Computed values

## Ba₈Pb₂AsP (Amm2, No. 38)
DFT (PBE) results
density: 5.251 g/cm³
mean distance to the nearest neighbour: 3.411 Å
lattice constant a: 7.504 Å
lattice constant b: 7.415 Å
lattice constant c: 18.40 Å
mean distance from the Pb site to its 9 nearest neighbours: 3.704 Å

## h-ScN (P63/mmc)
DFT (PBEsol) results
remark: without LO-TO splitting
highest zone-center phonon: 501 cm⁻¹
experiment: ScN (Fm-3m): highest zone-centre phonon 340.7 cm⁻¹ (film, spectroscopic ellipsometry)

## Ga4TeSe3 (P3m1)
r2SCAN+D3(BJ) results
hole mass (harmonic mean over directions): 0.288 m_e
energy relative to the P-3m1 order with 17% unlike pairs: -0.155 meV/atom

## Mo₂SSe₂Te (P3m1, No. 156)
DFT-LDA results
volume: 20 Å³ per atom